Computed values

Compound	Symmetry	System	Functional	Remark	Computed band gap Eg [eV]	measured
Al3In2GaP4As2	Cm	-	LAK	-	2.16	-
half-Heusler TbPtSb	-	-	HISS	doubtful	0.87	-
monoclinic P2 Pd1 S6	C2, no. 5	ultrathin sheet, 3 layers	HSE06+D3	-	1.43	-
MgSO4	I41/amd	-	HSE06	-	7.95	-
Pb4CdS5	Immm	-	SCAN	-	0.83	-
tetragonal Nb1 Ni2 Zn3	P4/mmm, no. 123	-	PBEsol	-	0.00	-
rhombohedral barium stannate	R-3, no. 148	-	HSE06	-	4.48	BaSnO3 (cubic perovskite, Pm-3m): band gap 2.95 eV (single crystal, optical transmission)
orthorhombic Ag1 Pd4	Immm, no. 71	(010) facet, 7.8 Å film	N12	-	0.00	-
MnFeAs	P-62m	(10-10) surface, 5.4 Å film	HISS	-	0.00	-
Si2CSn	Fmm2	(100) surface, 12.8 Å film	PBEsol	-	0.65	-
orthorhombic ordered Mg0.5Cd0.5S	Pmmn, no. 59	(010) facet, 13.2 Å film	r2SCAN	-	1.74	-
ScTiTaO6	P42nm	-	HSE06	-	3.89	-
cubic H6 Li1 Na2 Rh1	Fm-3m, no. 225	-	HSEsol	-	4.15	-
tetragonal Fe8 Si1	I4/mmm, no. 139	(101) facet, 6.2 Å film	HSE06	-	0.00	-
CdAt2	C2/m	-	r2SCAN	-	1.86	-
cubic Co1 H6 Li1 Na2	Fm-3m, no. 225	(110) facet, 7.4 Å film	HSE06	-	4.03	-
monoclinic Al1 Fe2 Pd8	C2/m, no. 12	(100) facet, 19.8 Å film	r2SCAN	-	0.00	-
rhombohedral Na1 S2 Zr1	R-3m, no. 166	(11-20) facet, 7.2 Å film	optB88-vdW	-	0.00	-
orthorhombic Al1 Ca1 Cu1	Pnma, no. 62	(100) facet, 10.5 Å film	GAM	-	0.00	-
rhombohedral Ag1 La1 Se1 Te1	R-3m, no. 166	(11-20) facet, 4.7 Å film	HISS	-	2.66	-
LaScPt2Zn	I-4m2	(100) surface, 8.1 Å film	HSEsol	-	0.00	-
orthorhombic Ba1 C1 I1 N1 O1	Pnma, no. 62	(001) facet, 17.7 Å film	PBEsol	-	4.08	-
tetragonal Mg1 Sr8	I4/mmm, no. 139	-	rev-vdW-DF2	-	0.00	-
monoclinic Bi1 In3 S6	P21/m, no. 11	-	HISS+SOC	-	2.33	-
hexagonal C1 N2 V1 W2	P-6m2, no. 187	-	HSE06	-	0.00	-
VHf3NbC5	Imm2	-	PBEsol	-	0.00	-
orthorhombic Co1 Cu2 Ni3	Pmn21, no. 31	-	PBEsol+DMFT	-	0.00	-
rhombohedral ordered Mg0.4Cd0.6S	R-3m, no. 166	(11-20) facet, 7.5 Å film	HSE06	-	1.66	-
hexagonal As1 Cu1 Zn1	P63mc, no. 186	(11-20) facet, 4.1 Å film	r2SCAN+SOC	-	0.23	-
orthorhombic C1 Na1 Np1 O5	Pmn21, no. 31	(100) facet, 4.9 Å film	HSE06	-	3.57	-
monoclinic Hg4 Mg2 S2 Se3 Te1	Cm, no. 8	-	HSE06	-	0.47	-
tetragonal Bi1 Br1 Ca4 Te2	I4/mmm, no. 139	-	HSE06	-	1.82	-